{"formula": "Hf2InN", "sg": "P6_3/mmc", "case": "+3% biaxial (11-20) strain at constant perpendicular cell length", "xc": "PET-MAD-S 1.6 (machine-learned potential)", "wavenumber of the lowest-lying optical phonon at the Brillouin zone centre (negative if imaginary) [cm-1]": 38.19}
{"formula": "TaNbPt3", "sg": "Cmcm", "xc": "HSE12s", "volume per atom [A^3/atom]": 15.8}
{"formula": "ZrPt2Ni", "sg": "P4/mmm", "xc": "SevenNet-l3i5 (machine-learned potential)", "bulk elastic modulus [GPa]": 196}
{"formula": "Sr2CaSbBr2Cl", "sg": "P4/mmm", "xc": "HSE06", "computed E_gap [eV]": 2.27}
{"formula": "Tl3BiS4", "sg": "I4/mmm", "xc": "HSE06", "enthalpy of formation [eV per atom]": -0.22}
{"formula": "MoNi2Zn", "sg": "P4/mmm", "xc": "r2SCAN", "mass density [g/cm3]": 9.463, "mean nearest-neighbor separation [angstrom]": 2.535, "lattice parameter a [angstrom]": 2.631, "unit-cell edge length c [angstrom]": 7.066, "mean bond length between the Ni site and its 12 nearest neighbours [angstrom]": 2.588}
{"formula": "SrHOBr", "sg": "P63mc", "xc": "LDA", "remark": "doubtful: it includes the strain energy of another functional's geometry", "enthalpy of formation [eV per atom]": -2.30}
{"formula": "Co4HfGa3", "sg": "Im-3m", "xc": "PBEsol", "formation energy referenced to the Pm-3m phases of CoGa and CoHf [meV/atom]": -12.50, "VRH Poisson's ratio": 0.347, "longitudinal wave velocity of the polycrystalline aggregate [km s⁻¹]": 5.092, "S-wave velocity of the polycrystalline material [km s⁻¹]": 2.464, "θD from elastic constants [K]": 356.5}
{"formula": "Mg2TiO4", "sg": "C2/m", "xc": "PBEsol", "enthalpy of formation [eV per atom]": -2.84, "experiment": "Mg2TiO4 (alloy, Fd-3m): formation enthalpy -2163 kJ/mol (298 K, quoted from thermochemical tables)"}
{"formula": "Sc2NiAl", "sg": "P4/mmm", "case": "in the Sc2NiIn lattice", "xc": "PBEsol+DMFT", "largest lasting magnetic moment of any d shell in the paramagnetic regime [μ_B]": 0.094, "maximum instantaneous local moment of a d shell [μ_B]": 1.011, "mass enhancement m*/m": 1.117}
{"formula": "Sr2MnTeO6", "sg": "I4/m", "xc": "PBE0-1/3", "remark": "not the ground state", "net magnetic moment μ [Bohr magnetons per atom]": 0.50}
{"formula": "Ba3B2Ti3O12", "sg": "P-62m", "case": "+1.6% biaxial (0001) strain at constant perpendicular cell length", "xc": "PBEsol", "strain energy per atom [meV/atom]": 6.751, "mean biaxial stress (tension positive) [GPa]": 5.116}